* tetragonal GeS2 (space group I-42d), magnesium-for-germanium substitution, on 1 of 10 sublattice sites: SevenNet-l3i5 (machine-learned potential) energy of substitution 0.13 eV
* orthorhombic calcium cadmium arsenide (Ca2CdAs2) (space group Cmc21): GAM theoretical band-gap energy 0.89 eV; vs observed: band gap = 1.0 eV (UV/vis absorption)
* cubic BNbO4 (space group F-43m): DFT-PBEsol min. optical phonon freq. at Γ (imag. as negative) 36.26 cm^-1
* tetragonal intermetallic TiNbAl2 (space group P4/mmm): DFT-PBEsol density of states within about 0.4 eV of the Fermi energy 0.700 states/eV per atom